Computed values

BaCr2Cl6 (Cmcm) by DFT (PBE) → net magnetic moment 0.9 μB per atom
BiNiO3 (P21/c) by r2SCAN+rVV10 → computed band gap 0.0 eV [experiment: BiNiO3 (triclinic distorted perovskite, P-1): band gap = 1.1 eV (powder, soft X-ray emission and absorption)]
alpha-V2O5, element: Li by DFT (r2SCAN) → mean voltage of filling it with Li 3.20 V, capacity on filling it with Li 142 mAh/g
La5OsS3Cl (Cm), NM calculation by DFT (r2SCAN) → volume 27 Å³ per atom